GFN1-xTB (tight binding) gives SC16 gallium monoarsenide (under uniaxial strain of -1% in the [110] direction) a volume of 22.0 Å³ per atom. Experiment gives unstrained GaAs (F-43m) a volume of 22.59 Å³/atom (diffraction).

PET-OMat-S (machine-learned potential) gives tetragonal Ce2AsCl2I (P4mm, #99) (under uniaxial strain of +3% in the [001] direction) an energy relative to the unstrained cell of 5.562 meV/atom and a uniaxial stress, positive in tension of 2.087 GPa.

PBEsol+DMFT predicts that cubic ScNi2 intermetallic (Fd-3m, #227) has a theoretical band gap of 0.00 eV.

M05-2X gives tetragonal lanthanum chromium aluminum oxide La2CrAlO6 (P4/mmm, #123) (remark: not the ground state) a largest spin moment on one atom of 2.805 μB.